First-principles data

According to HSE06+D3, orthorhombic K2CuNbS4 in Fddd has a theoretical VBM–CBM gap of 3.03 eV.
According to HSEsol, orthorhombic YNiC2 in Amm2 has a mean atomic volume of 11.7 Å³ per atom.
According to LAK, cubic potassium telluride in Fm-3m has a mean atomic volume of 45.6 Å³ per atom. Experiment gives K2Te (Fm-3m) a volume of 46.50 Å³/atom (diffraction).
According to HSEsol, YCrO4 in I41/amd has a bulk modulus K of 144 GPa. Experimentally, it has a bulk modulus of 136 GPa (zircon, powder, 300 K, high-pressure XRD).
At the PBE0 level, NaOsO3 in Pnma shows a mean atomic volume of 10.8 Å³ per atom.
At the PBEsol, harmonic, on the crystal relaxed again in that level, cubic perovskite rubidium cobalt fluoride shows a highest Γ phonon frequency (with NAC) of 449 cm-1.
At the PBE+U level, mullite-type BiMn2O5 shows a magnetization M of 0.88 μB per atom.
At the revPBE+D3 level, C-type scandium oxide (remark: of the electrons alone, at long wavelengths) shows a refractive index n of 2.14 and an optical birefringence of 0.000. When Sc2O3 (Ia-3) is measured, the refractive index is 1.88 (at 550 nm).
At the RPBE level, rock-salt lanthanum monoselenide in Fm-3m shows a lattice parameter a of 6.159 Å. Measurements on it find a = 6.044 Å (diffraction).
At the r2SCAN+D4 level, cubic LaRu4P12 in Im-3 shows an effective isotropic shear modulus μ of 112 GPa, an orientation-averaged Young's modulus of 278 GPa, an isotropic Poisson's ratio of 0.240, an elastic stiffness constant C11 of 323 GPa, an elastic stiffness constant C12 of 106 GPa and an elastic stiffness constant C13 of 106 GPa.
According to revPBE+D3, hexagonal beryllium in P63/mmc (remark: without LO-TO splitting) has a highest phonon wavenumber at q = 0 (without LO–TO splitting) of 807 cm-1.
According to B3LYP, antifluorite magnesium silicide (at the r2SCAN geometry) has a theoretical direct band gap of 3.00 eV. In experiments on it, the smallest direct gap is 2.17 eV.
According to PET-OMat (a learned potential that was trained on PBE), at its own relaxed structure and not DFT's, hexagonal ScOs2 in P63/mmc has a ΔHf of -0.39 eV atom⁻¹.
According to BLYP, orthorhombic mercuric chloride in Pnma (remark: it relaxed far from the starting structure) has a lattice parameter a of 24.055 Å, a unit-cell edge length b of 7.266 Å and a c lattice constant of 4.386 Å. In the lab, HgCl2 (Pnma) shows a = 12.776, b = 5.986, c = 4.333 Å (on the paper's own axes).
According to vdW-DF3-opt2, orthorhombic PbAlO(BO3) in Pnma has a bulk modulus K of 86 GPa.
According to DFT (PBE), Sm-211 (BaSm2CuO5) has a mean atomic volume of 14.8 Å³ per atom. Measurements on BaSm2CuO5 (Pnma) find a volume of 14.42 Å³/atom (diffraction).